Calculated properties

Within r2SCAN+rVV10, triclinic Tl₃CdSbO₅ (P1̄) is found to have an average volume per atom of 18.5 Å3/atom. tetragonal La₂CoO₂S₂ (P4₂/nmc) was studied in r²SCAN, where its average volume per atom equals 18.8 Å3/atom. Within r²SCAN, monoclinic Cu₅Pd₂O₈ (C2/m) is found to have an average volume per atom of 12.6 Å3/atom. Within r²SCAN, orthorhombic WCrSi (Cmcm) (nonmagnetic calculation) is found to have an average volume per atom of 12.7 Å3/atom. trigonal PdGeTeO₆ (P3̄1c) was studied in r²SCAN, where its average volume per atom equals 11.4 Å3/atom. Within r2SCAN+U, orthorhombic Cs₃CoO₃(O₂) (Imma) is found to have an average volume per atom of 26.3 Å3/atom. Within r²SCAN, triclinic RuB₂P₆ (P1) is found to have an average volume per atom of 13.8 Å3/atom. tetragonal Ag₂Ba₃O₄Br (P4/mmm) was studied in r2SCAN+rVV10, where its average volume per atom equals 20.7 Å3/atom. spinel magnesium indium oxide was studied in GGA-PBE, where its average volume per atom equals 13.2 Å3/atom. hexagonal Pb₃IF₅ (P6̄m2) was studied in GGA-PBE, where its average volume per atom equals 22.0 Å3/atom. Within r2SCAN+U, orthorhombic K₃Ni₂F₈ (Pmma) is found to have an average volume per atom of 14.7 Å3/atom. ZrPtSi (P-62m) was studied in r²SCAN, where its average volume per atom equals 16.4 Å3/atom. Experimentally, ZrPtSi (Pnma) has a volume of 16.17 Å³/atom (295 K, diffraction). UNi3B2 (P6/mmm) was studied in r²SCAN, where its average volume per atom equals 11.1 Å3/atom. Within r²SCAN, Mg3BN3 (P63/mmc) is found to have an average volume per atom of 12.4 Å3/atom. When it is measured, the volume is 12.46 Å³/atom (diffraction). rhombohedral Ni₂RhTiO₆ (R3) was studied in r2SCAN+U, where its average volume per atom equals 10.1 Å3/atom. Within r²SCAN, rhombohedral RbIrTe₂ (R3̄m) is found to have an average volume per atom of 29.5 Å3/atom.